Computed values

Cu₂Si (Fm-3m, #225) by LDA (remark: without LO-TO splitting) -> highest-frequency Γ mode without LO–TO splitting 347 cm-1
IrCu (P4/nmm, #129) by LDA (remark: without LO-TO splitting) -> highest-frequency Γ mode without LO–TO splitting 258 cm-1
KIO₃ (Pmn2₁, #31) by PET-OMat-S (machine-learned potential) (remark: without LO-TO splitting) -> highest-frequency Γ mode without LO–TO splitting 759 cm-1
MnP (Cmcm, #63) by PBEsol (remark: without LO-TO splitting) -> highest-frequency Γ mode without LO–TO splitting 484 cm-1
BiSeO (I4/mmm, #139), under 6 GPa by PBEsol (remark: without LO-TO splitting) -> highest-frequency Γ mode without LO–TO splitting 415 cm-1
A15 Nb₃Bi by PET-OMAD-S (machine-learned potential) (remark: without LO-TO splitting) -> highest-frequency Γ mode without LO–TO splitting 212 cm-1
NH₄At (Imm2, #44), -1% (001) biaxial strain by r²SCAN (remark: without LO-TO splitting) -> highest-frequency Γ mode without LO–TO splitting 3410 cm-1
ordered Sc₀.₅In₀.₅N (P4/nmm, #129) by LDA (remark: without LO-TO splitting) -> highest-frequency Γ mode without LO–TO splitting 604 cm-1
ScNaTe₂ (R3m, #160) by SevenNet-0 (machine-learned potential) (remark: without LO-TO splitting) -> highest-frequency Γ mode without LO–TO splitting 202 cm-1
alpha-Ta₂C by LDA (remark: without LO-TO splitting) -> highest-frequency Γ mode without LO–TO splitting 685 cm-1
Y₂TiNbGe₂ (P-4m2, #115) by PET-OMat-S (machine-learned potential) (remark: without LO-TO splitting) -> highest-frequency Γ mode without LO–TO splitting 258 cm-1
PbS (P2₁/m, #11) by HSE06 (remark: without LO-TO splitting) -> highest-frequency Γ mode without LO–TO splitting 265 cm-1 [expt.: PbS (Fm-3m): highest zone-centre phonon 65 cm⁻¹ (at 300 K)]
CaMn₂As₂ (P-3m1, #164) by PBEsol (remark: not the ground state; without LO-TO splitting) -> highest-frequency Γ mode without LO–TO splitting 285 cm-1
ordered CuIn₀.₅Ga₀.₅TeSe (P1, #1) by PET-OMAD-S (machine-learned potential) (remark: without LO-TO splitting) -> highest-frequency Γ mode without LO–TO splitting 219 cm-1
PbBrI (R-3m, #166), ε_biax = +2% in the (0001) plane, all other strains zero by HSE06+D3 (remark: without LO-TO splitting) -> highest-frequency Γ mode without LO–TO splitting 125 cm-1
MgAgBr3 (R-3) by PET-MAD-S 1.6 (machine-learned potential) (remark: without LO-TO splitting) -> highest-frequency Γ mode without LO–TO splitting 269 cm-1
NaRhTe2 (R-3m) by PBEsol (remark: without LO-TO splitting) -> highest-frequency Γ mode without LO–TO splitting 208 cm-1
ScAuAg (I4mm, #107), uniaxially strained by +2% along [110], zero transverse strain by PBEsol (remark: without LO-TO splitting) -> highest-frequency Γ mode without LO–TO splitting 218 cm-1
LaGaAl (C2/m, #12) by MACE-MPA-0 (machine-learned potential) (remark: without LO-TO splitting) -> highest-frequency Γ mode without LO–TO splitting 266 cm-1
ordered GaTe₀.₁₂₅Se₀.₈₇₅ (P3m1, #156), uniaxially strained by +1.5% along [11-20], zero transverse strain by r2SCAN+D3(BJ) (remark: without LO-TO splitting) -> highest-frequency Γ mode without LO–TO splitting 304 cm-1
Zr₂NbIn (P4/mmm, #123) by MACE-MPA-0 (machine-learned potential) (remark: without LO-TO splitting) -> highest-frequency Γ mode without LO–TO splitting 164 cm-1
blue gold (AuIn₂) by PBEsol+SOC (remark: without LO-TO splitting) -> highest-frequency Γ mode without LO–TO splitting 122 cm-1
ScLaInSn (F-43m, #216) by r²SCAN (remark: without LO-TO splitting) -> highest-frequency Γ mode without LO–TO splitting 135 cm-1
Zr₃SSe₅ (P3m1, #156), -1% (0001) biaxial strain by GFN1-xTB (tight binding) (remark: doubtful: it relaxed to a cell whose proportions differ from the given one's by over 8%; without LO-TO splitting) -> highest-frequency Γ mode without LO–TO splitting 262 cm-1
γ-CsPbI3 (Pnma), -1% biaxial strain in the (001) plane by PBEsol (remark: without LO-TO splitting) -> highest-frequency Γ mode without LO–TO splitting 117 cm-1
rock-salt ScS (Fm-3m), -0.75% uniaxial strain along [001] by PET-MAD-S 1.6 (machine-learned potential) (remark: without LO-TO splitting) -> highest-frequency Γ mode without LO–TO splitting 340 cm-1
Hg4S3Te (R3m), on the lattice of Cd4S3Te by PET-OMAD-S (machine-learned potential) (remark: without LO-TO splitting) -> highest-frequency Γ mode without LO–TO splitting 287 cm-1
Nb₂Ru (I4/mcm, #140), lattice parameters set to Nb₂Fe values by MACE-MPA-0 (machine-learned potential) (remark: without LO-TO splitting) -> highest-frequency Γ mode without LO–TO splitting 326 cm-1
CdS (R3m, #160), +2.25% (0001) biaxial strain by HSE06 (remark: without LO-TO splitting) -> highest-frequency Γ mode without LO–TO splitting 288 cm-1 [expt.: CdS (F-43m): highest zone-centre phonon 246 cm⁻¹ (film, 4.1 nm, 100 K, in situ resonant Raman)]
ordered Mg₀.₅Zn₀.₅S₀.₅Se₀.₅ (P6₃mc, #186) by PBEsol (remark: without LO-TO splitting) -> highest-frequency Γ mode without LO–TO splitting 357 cm-1
Ga₄SiO₈ (C2/m, #12), +3% (001) biaxial strain by r²SCAN (remark: without LO-TO splitting) -> highest-frequency Γ mode without LO–TO splitting 867 cm-1
ScSeF (C2/m, #12), +0.75% (001) biaxial strain by r2SCAN+D3(BJ) (remark: without LO-TO splitting) -> highest-frequency Γ mode without LO–TO splitting 387 cm-1